crystal & symmetry & system & method & remark & result & experiment \\
\hline
SrGa2O4 & Fd-3m & - & HSE & - & formation energy -2.09 eV/atom & - \\
Rh$_{2}$FeAl & Fm-3m, no. 225 & - & r²SCAN & - & formation energy -0.72 eV/atom & - \\
HgTi$_{2}$Si$_{2}$N$_{5}$ & P-6m2, no. 187 & - & r2SCAN+rVV10 & - & density 6.02 g/cm³; cohesive energy 5.73 eV/atom; states at Fermi level 0.196 per eV per atom & - \\
Ba$_{2}$PbTiO$_{6}$ & R-3m, no. 166 & - & r²SCAN & without LO-TO splitting & highest zone-center phonon frequency 723 cm-1 & - \\
ZnPdCl$_{5}$ & I-4, no. 82 & wavelength: 633, thickness: 10 & GGA-PBE & - & yellowness b* 13; chroma C* 13; share of sunlight that a flat surface absorbs 64 %; share of daylight that a film 10 nm thick passes 70 %; width of the hyperbolic range of photon energy 1.08 eV & - \\
Zn$_{2}$SeBr$_{2}$ & I-4m2, no. 119 & - & HSE06+D3 & - & formation energy -0.92 eV/atom & - \\
BiZnO$_{3}$ & R3, no. 146 & - & a switching path (energies and Berry phases in r2SCAN) & - & ideal switching field 23.5 MV/cm & - \\
potassium iodate & Pnma, no. 62 & - & r²SCAN & - & volume 18.8 Å³/atom & KIO3 (P1): volume 17.76 Å³/atom (diffraction) \\
Li$_{2}$CuCoO$_{4}$ & Imma, no. 74 & - & r2SCAN+U & - & density 5.05 g/cm³; energy above competing phases 16 meV/atom & - \\
LiSi$_{6}$S & R-3m, no. 166 & - & HSE & - & theoretical least direct gap 2.04 eV & - \\
Zr$_{3}$In$_{2}$Pb$_{3}$C$_{2}$ & R-3m, no. 166 & - & r²SCAN & - & theoretical band gap 0.00 eV & - \\
BaHgPb & P6$_{3}$/mmc, no. 194 & - & r²SCAN & - & volume 35.6 Å³/atom & - \\
NaVN$_{2}$ & I-42d, no. 122 & - & HSE & - & theoretical least direct gap 2.55 eV & - \\
CsSn3 & P63/mmc & - & r²SCAN & - & net magnetic moment 0.00 μB/atom & - \\
Sr(BF4)2 & I4/m & - & r²SCAN & - & density 2.48 g/cm³; cohesive energy 5.40 eV/atom & - \\
lithium metasilicate & Ama2, no. 40 & - & r2SCAN+rVV10 & - & formation energy -2.64 eV/atom & Li2SiO3 (Cmc21): formation enthalpy -1649.5 kJ/mol (single crystal, 298.15 K) \\
K2Ni3As3 & P-6m2 & - & r2SCAN+rVV10 & - & formation energy -0.40 eV/atom & - \\
BaLaIn2 & I4/mmm & - & r²SCAN & - & density 6.34 g/cm³; energy above competing phases 43 meV/atom; cohesive energy 3.26 eV/atom; states at Fermi level 0.47 per eV per atom & - \\
Rb2CuPdCl5 & P4/mmm & - & HSE & - & theoretical band gap 1.84 eV & - \\
PtBr$_{2}$F & Immm, no. 71 & - & optB86b-vdW & - & net magnetic moment 0.00 μB/atom & - \\
LiZnN & F-43m & - & r²SCAN & - & theoretical band gap 1.02 eV & band gap 1.98 eV (photoacoustic spectroscopy) \\
CaIrN & P4/mmm, no. 123 & - & r2SCAN+rVV10, for the best-conducting or the mean polarisation & - & energy of the lowest plasmon for the best-conducting or the mean polarisation 4.94 eV & - \\
CsLi(N$_{3}$)$_{2}$ & I-42d, no. 122 & - & r²SCAN & - & formation energy -0.18 eV/atom & - \\
BaPdHfS$_{3}$ & Cmcm, no. 63 & - & r²SCAN & without LO-TO splitting & highest zone-center phonon frequency 326 cm-1 & - \\